At the DFT (r2SCAN) level, the point defect Bi$_{\mathrm{Au}}$ in AuCa$_2$N in Cmcm (12.5% Bi substitution) shows a lattice parameter along the a axis of 3.547 angstrom, a lattice parameter b of 18.36 angstrom, a length of lattice vector c of 4.958 angstrom, an average nearest-neighbor distance at the 13-coordinate dopant site of 3.348 angstrom and a volume change per atom of 2.071 %.
According to DFT-PBEsol, Au$_3$V in P4/nmm has a lattice parameter along the a axis of 3.107 angstrom, a length of lattice vector c of 13.34 angstrom, a crystal density of 16.55 g/cm³, an average nearest-neighbour interatomic distance of 2.717 angstrom and a smallest interatomic separation of 2.500 angstrom.
According to DFT (r2SCAN), the point defect S$_{\mathrm{O}}$ in BiCu$_3$O$_4$ in Pm$\bar{3}$n (substituted fraction x = 1/16) has a lattice parameter along the a axis of 5.762 angstrom, an average nearest-neighbor distance at the 3-coordinate dopant site of 2.194 angstrom and a volume change per atom of 3.584 %.
At the DFT-PBEsol level, Ru$_2$MnSb in Fm$\bar{3}$m shows a lattice parameter along the a axis of 6.161 angstrom. Measurements on it find a = 6.201 Å (L21, 298 K).
According to DFT (r2SCAN), Ta substituting for Sn in pyrite-type SnO2 in Pa-3 (1 in 8) has a lattice parameter along the a axis of 5.124 angstrom, an average nearest-neighbor distance at the 6-coordinate dopant site of 2.018 angstrom and a volume change per atom of 1.341 %.
According to DFT (r2SCAN), the point defect Ge$_{\mathrm{Si}}$ in Cu$_3$SrSi$_2$ in P6$_3$/mmc (substituted fraction x = 1/12) has a lattice parameter along the a axis of 4.035 angstrom, a length of lattice vector c of 14.40 angstrom, an average nearest-neighbor distance at the 7-coordinate dopant site of 2.606 angstrom and a volume change per atom of 0.429 %.
According to DFT (r2SCAN), Sn$_3$Ca$_5$H in Fmmm has a lattice parameter along the a axis of 11.56 angstrom, a lattice parameter b of 11.56 angstrom and a length of lattice vector c of 14.92 angstrom.
According to hybrid DFT (HSE06), the point defect Bi$_{\mathrm{Te}}$ in a sheet of Te$_2$SeO$_7$ (substituted fraction x = 1/8) has a lattice parameter along the a axis of 4.912 angstrom, a lattice parameter b of 8.785 angstrom, a thickness d from the bottommost to the topmost atom of 9.731 angstrom, an average nearest-neighbor distance at the 5-coordinate dopant site of 2.270 angstrom and a change in the in-plane area per atom of 2.257 %.
At the DFT (r2SCAN) level, the point defect Ir$_{\mathrm{Ge}}$ in pyrite-type GeN$_2$ in Pa$\bar{3}$ (substituted fraction x = 1/8) shows a lattice parameter along the a axis of 4.704 angstrom, an average nearest-neighbor distance at the 6-coordinate dopant site of 2.045 angstrom and a volume change per atom of 1.669 %.
According to DFT (r2SCAN), P substituting for N (site 2 of 3) in Cr3N2 in C2/m (1 in 18) (remark: doubtful: the cells may be in different spin or electronic states, so their differences needn't come from the stated change) has a lattice parameter along the a axis of 13.69 angstrom, a lattice parameter b of 2.860 angstrom, a length of lattice vector c of 7.717 angstrom, an average nearest-neighbor distance at the 6-coordinate dopant site of 2.237 angstrom and a volume change per atom of 10.87 %.
According to DFT (r2SCAN), Au$_2$NiSc$_3$ in P$\bar{3}$m1 has a lattice parameter along the a axis of 4.679 angstrom and a length of lattice vector c of 11.56 angstrom.
According to DFT-PBEsol, Ca2Pt2Pd2P3 in I-4m2 has a lattice parameter along the a axis of 4.084 angstrom, a length of lattice vector c of 18.87 angstrom, a crystal density of 8.187 g/cm³, an average nearest-neighbour interatomic distance of 2.502 angstrom and a smallest interatomic separation of 2.291 angstrom.
At the DFT (r2SCAN) level, the point defect Hg$_{\mathrm{Al}}$ (site 2 of 2) in ordered Ga$_{0.25}$Al$_{0.75}$N in P$\bar{4}$m2 (substituted fraction x = 1/24) shows a lattice parameter along the a axis of 3.138 angstrom, a length of lattice vector c of 8.795 angstrom, an average nearest-neighbor distance at the 4-coordinate dopant site of 2.193 angstrom and a volume change per atom of 1.533 %.
At the DFT (r2SCAN) level, Ga$_2$Fe$_2$YC in P4/mmm shows a lattice parameter along the a axis of 3.833 angstrom and a length of lattice vector c of 5.499 angstrom.
At the DFT (r2SCAN) level, As substituting for S (site 6 of 7) in a sheet of Hf5S7Se3 (1 in 14) shows a lattice parameter along the a axis of 3.673 angstrom, a lattice parameter b of 16.05 angstrom, a thickness d from the bottommost to the topmost atom of 3.264 angstrom, an average nearest-neighbor distance at the 3-coordinate dopant site of 2.654 angstrom and a change in the in-plane area per atom of -0.514 %.
At the r2SCAN+D3(BJ) level, ReWS$_4$ in P$\bar{1}$ shows a lattice parameter along the a axis of 6.434 angstrom, a lattice parameter b of 6.434 angstrom, a length of lattice vector c of 6.473 angstrom, a crystal density of 7.428 g/cm³, an average nearest-neighbour interatomic distance of 2.381 angstrom and an average interlayer spacing of 6.165 angstrom.
At the DFT (r2SCAN) level, BaRh3Ge2 in Imma shows a lattice parameter along the a axis of 7.306 angstrom, a lattice parameter b of 10.18 angstrom and a length of lattice vector c of 5.865 angstrom.
According to DFT (r2SCAN), the point defect Ga$_{\mathrm{B}}$ (3-fold site) in Ti$_3$B$_4$ in C2/m (substituted fraction x = 1/20) has a lattice parameter along the a axis of 4.497 angstrom, a lattice parameter b of 13.88 angstrom, a length of lattice vector c of 3.068 angstrom, an average nearest-neighbor distance at the 3-coordinate dopant site of 1.994 angstrom and a volume change per atom of 3.339 %.
At the DFT-PBEsol level, Mn$_2$YSi$_2$ in I4/mmm shows a lattice parameter along the a axis of 3.844 angstrom, a length of lattice vector c of 10.23 angstrom, a crystal density of 5.601 g/cm³, an average nearest-neighbour interatomic distance of 2.464 angstrom and a smallest interatomic separation of 2.334 angstrom. Experiment gives it a = 3.939, c = 10.501 Å (80 K, neutron powder diffraction) and a density of 5.18 g/cm³ (ThCr2Si2 type, powder, 293 K, from lattice constants, neutron diffraction).
According to DFT (r2SCAN), In3Ga4PAs6 in Cm has a lattice parameter along the a axis of 7.131 angstrom, a lattice parameter b of 4.117 angstrom and a length of lattice vector c of 23.77 angstrom.
According to DFT (r2SCAN), the point defect Sb$_{\mathrm{Sn}}$ in ordered Sn$_{0.125}$Ge$_{0.625}$Si$_{0.25}$ in Pmm2 (substituted fraction x = 1/4) has a lattice parameter along the a axis of 4.057 angstrom, a lattice parameter b of 8.102 angstrom, a length of lattice vector c of 5.732 angstrom, an average nearest-neighbor distance at the 4-coordinate dopant site of 2.631 angstrom and a volume change per atom of 0.441 %.
According to DFT (r2SCAN), CaRu$_2$BSn$_2$ in P4/mmm has a lattice parameter along the a axis of 4.240 angstrom, a length of lattice vector c of 6.140 angstrom, a crystal density of 7.377 g/cm³, an average nearest-neighbour interatomic distance of 2.467 angstrom and a mean interatomic distance between tin and its 5 nearest neighbouring atoms of 2.717 angstrom.
At the DFT-PBEsol level, Zr2Nb3Fe in R-3m shows a lattice parameter along the a axis of 5.519 angstrom and a length of lattice vector c of 12.32 angstrom.
According to DFT-PBEsol, Bi substituting for Sn in SnGaF5 in C2/c (16.7% Bi) (remark: doubtful: the cells may differ in a second way, such as a distortion that only some of them made, so their differences needn't come from the stated change) has a lattice parameter along the a axis of 9.038 angstrom, a lattice parameter b of 6.784 angstrom, a length of lattice vector c of 7.736 angstrom, an average nearest-neighbor distance at the 4-coordinate dopant site of 2.304 angstrom and a volume change per atom of 4.444 %.
According to DFT-PBEsol, Cr5Pt3 in Cmmm (remark: doubtful) has a lattice parameter along the a axis of 7.313 angstrom, a lattice parameter b of 7.638 angstrom and a length of lattice vector c of 3.808 angstrom.
According to DFT-PBEsol, a (10$\bar{1}$0) slab of Pd$_2$Te$_3$ (thickness ≈ 11 Å) has a lattice parameter along the a axis of 4.090 angstrom, a lattice parameter b of 15.68 angstrom, an average nearest-neighbour interatomic distance of 2.668 angstrom and a thickness d from the bottommost to the topmost atom of 9.373 angstrom.
At the DFT (r2SCAN) level, Bi substituting for Sn in a sheet of HfSn2S6 (1 in 8) shows a lattice parameter along the a axis of 6.404 angstrom, a thickness d from the bottommost to the topmost atom of 2.962 angstrom, an average nearest-neighbor distance at the 6-coordinate dopant site of 2.706 angstrom and a change in the in-plane area per atom of 1.117 %.
According to DFT (r2SCAN), the point defect Ta$_{\mathrm{Zr}}$ (site 2 of 2) in ordered Hf$_{0.25}$Zr$_{0.5}$Ti$_{0.25}$N in P3m1 (substituted fraction x = 1/8) has a lattice parameter along the a axis of 3.106 angstrom, a length of lattice vector c of 10.76 angstrom, an average nearest-neighbor distance at the 6-coordinate dopant site of 2.208 angstrom and a volume change per atom of -0.903 %.
At the hybrid DFT (HSE06) level, FrHO in Cmc21 shows a lattice parameter along the a axis of 4.501 angstrom, a lattice parameter b of 12.11 angstrom and a length of lattice vector c of 4.625 angstrom.
At the DFT (r2SCAN) level, ordered InP$_{0.5}$As$_{0.5}$ in Pmn2$_1$ shows a lattice parameter along the a axis of 4.249 angstrom, a lattice parameter b of 17.07 angstrom and a length of lattice vector c of 5.976 angstrom.
At the DFT (r2SCAN) level, the point defect Zn$_{\mathrm{Au}}$ in Ga$_2$CuAuLa in Cmme (substituted fraction x = 1/6) shows a lattice parameter along the a axis of 6.148 angstrom, a lattice parameter b of 6.173 angstrom, a length of lattice vector c of 10.21 angstrom, an average nearest-neighbor distance at the 4-coordinate dopant site of 2.616 angstrom and a volume change per atom of -0.584 %.
At the r2SCAN+D3(BJ) level, the point defect H$_{\mathrm{O}}$ (site 3 of 4) in Bi$_2$SrO$_4$ in C2/m (substituted fraction x = 1/16) shows a lattice parameter along the a axis of 19.07 angstrom, a lattice parameter b of 4.395 angstrom, a length of lattice vector c of 5.913 angstrom, an average distance from the dopant site to its nearest neighbor of 1.875 angstrom and a volume change per atom of -1.555 %.